Calculated properties

According to r²SCAN+D3(BJ)-ATM, a calcium atom occupying a lithium lattice site (CaLi) in tetragonal Li₂BaAs₂ (space group I4/mmm) (on 1 of 18 sublattice sites) has a computed largest gap near EF of 0.391 eV and a computed HOMO-LUMO gap of 0.000 eV.

At the HSE level, a neutral cadmium vacancy defect (VCd) (site 1 of 2) in rhombohedral ordered Mg₀.₅Cd₀.₅S₀.₇₅Te₀.₂₅ (space group R3m) (32 atoms/cell) (remark: doubtful: the moment doesn't fit the electron count, so bands are partly filled on this k-mesh) shows a computed largest gap near EF of 2.058 eV, a computed HOMO-LUMO gap of 0.000 eV, a total spin moment per cell of 1 Bohr magnetons and a highest spin moment of any atom of 0.174 Bohr magnetons.

According to M06-SX, triclinic AgMnInTe₃ (space group P1) has a computed largest gap near EF of 1.421 eV, a computed HOMO-LUMO gap of 1.421 eV and a highest spin moment of any atom of 4.520 Bohr magnetons.

At the HSE level, monoclinic CsSc₃Cu₂Te₆ (space group C2/m) shows a computed largest gap near EF of 0.755 eV and a computed HOMO-LUMO gap of 0.755 eV.

At the HSE06@PBE level, a neutral sulfur vacancy defect (VS) in orthorhombic ordered CdS₀.₂₅Se₀.₂₅Te₀.₅ (space group Pmm2) (32 atoms/cell) shows a computed largest gap near EF of 1.895 eV and a computed HOMO-LUMO gap of 1.895 eV.

According to HSE, As substituting for S in a sheet of SnSSe (1 in 12) has a computed largest gap near EF of 0.972 eV, a computed HOMO-LUMO gap of 0.972 eV, a total spin moment per cell of 1 Bohr magnetons and a highest spin moment of any atom of 0.431 Bohr magnetons.

According to AM05, a bismuth atom occupying a tin lattice site (BiSn) in cubic Zr₃SnO₈ (space group P-43m) (on 1 of 4 sublattice sites) has a computed largest gap near EF of 2.112 eV and a computed HOMO-LUMO gap of 0.283 eV.

At the BEEF-vdW level, a phosphorus atom occupying a germanium lattice site (PGe) (site 2 of 3) in monoclinic Sn₂Ge₃Si₇ (space group Pm) (on 1 of 6 sublattice sites) shows a computed largest gap near EF of 0.272 eV and a computed HOMO-LUMO gap of 0.000 eV.

At the HSE level, cubic Sr₂AgBi (space group Fm-3m) (remark: doubtful) shows a computed largest gap near EF of 0.295 eV and a computed HOMO-LUMO gap of 0.295 eV.

Experimentally, PbTe (Fm-3m) has a band gap of 0.19 eV (rock salt, 4 K, earlier experiment). According to HLE17, rocksalt lead telluride has a computed largest gap near EF of 1.423 eV and a computed HOMO-LUMO gap of 1.423 eV.

According to HSE, W2SSe3 (space group Imm2) has a computed largest gap near EF of 1.476 eV and a computed HOMO-LUMO gap of 1.476 eV.

At the HSE level, tetragonal BaMg₂Bi₂ (space group I4/mmm) shows a computed largest gap near EF of 0.602 eV and a computed HOMO-LUMO gap of 0.602 eV.

At the HSE level, a neutral Cd vacancy (site 2 of 3) in Cd3HgZn2Se6 (space group Cm) (36-atom cell) (remark: doubtful: the moment doesn't fit the electron count, so bands are partly filled on this k-mesh) shows a computed largest gap near EF of 1.226 eV, a computed HOMO-LUMO gap of 0.000 eV, a total spin moment per cell of 1.248 Bohr magnetons and a highest spin moment of any atom of 0.251 Bohr magnetons.

At the HSE06+D3(BJ) level, trigonal Hf₂ZrSn₂Se₁₀ (space group P-3m1) shows a computed largest gap near EF of 0.855 eV and a computed HOMO-LUMO gap of 0.855 eV.

According to r²SCAN, an arsenic atom occupying a nitrogen lattice site (AsN) in monoclinic Ba₃NF₃ (space group P2₁/m) (on 1 of 4 sublattice sites) has a computed largest gap near EF of 1.435 eV and a computed HOMO-LUMO gap of 1.435 eV.

According to HSE, monoclinic MgBi₂O₄ (space group C2/m) has a computed largest gap near EF of 3.325 eV and a computed HOMO-LUMO gap of 3.325 eV.

According to HISS, an antimony atom occupying a bismuth lattice site (SbBi) in monoclinic SrAgBiSe₃ (space group P2₁/m) (on 1 of 4 sublattice sites) has a computed largest gap near EF of 1.721 eV and a computed HOMO-LUMO gap of 1.721 eV.

Measurements on undoped MgSiO3 (enstatite, Pbca) find a band gap of 8.8 eV (300 K, normal-incidence specular reflectance). According to HSE, a chromium atom occupying a silicon lattice site (CrSi) in magnesium metasilicate post-perovskite (space group Cmcm) (with 25% chromium) has a computed largest gap near EF of 2.459 eV, a computed HOMO-LUMO gap of 2.459 eV, a total spin moment per cell of 2 Bohr magnetons and a highest spin moment of any atom of 1.805 Bohr magnetons.

When SnO2 (Pbcn) is measured, the band gap is 3.74 eV (film, optical transmission). At the AM05 level, Au substituting for Sn in alpha-PbO2-type SnO2 (space group Pbcn) (12.5% Au) (remark: doubtful) shows a computed largest gap near EF of 0.857 eV.

At the r²SCAN level, a mercury atom occupying an aluminum lattice site (HgAl) in hexagonal CsAlF₄ (cesium tetrafluoroaluminate) (space group P-62m) (on 1 of 6 sublattice sites) shows a computed largest gap near EF of 4.655 eV and a computed HOMO-LUMO gap of 0.730 eV.

At the HSE level, a germanium atom occupying an aluminum lattice site (GeAl) (site 2 of 3) in monoclinic In₄Al₃P₃As₄ (space group Cm) (on 1 of 9 sublattice sites) (remark: doubtful) shows a computed largest gap near EF of 0.227 eV, a total spin moment per cell of 0.500 Bohr magnetons and a highest spin moment of any atom of 0.064 Bohr magnetons.

According to DD-RSH-CAM, an iron atom occupying a manganese lattice site (FeMn) in monoclinic NaMnO₄ (sodium permanganate) (space group P2₁/c) (on 1 of 4 sublattice sites) has a computed largest gap near EF of 4.759 eV, a computed HOMO-LUMO gap of 4.759 eV, a total spin moment per cell of 1 Bohr magnetons and a highest spin moment of any atom of 3.251 Bohr magnetons.

In experiments on undoped ZnSiP2 (I-42d), the band gap is 2.13 eV (77 K, pseudodirect or indirect, weak, E perpendicular to c, possibly defect-related, absorption). At the TPSSh level, a rhodium atom occupying a silicon lattice site (RhSi) in chalcopyrite-type zinc silicon phosphide (with 12.5% rhodium) shows a computed largest gap near EF of 0.396 eV, a computed HOMO-LUMO gap of 0.000 eV, a total spin moment per cell of 1 Bohr magnetons and a highest spin moment of any atom of 0.368 Bohr magnetons.

According to HSE, In substituting for Nb in monoclinic AlNbO4 (space group C2/m) (1 in 6) has a computed largest gap near EF of 2.475 eV, a computed HOMO-LUMO gap of 1.367 eV, a total spin moment per cell of 2 Bohr magnetons and a highest spin moment of any atom of 0.894 Bohr magnetons.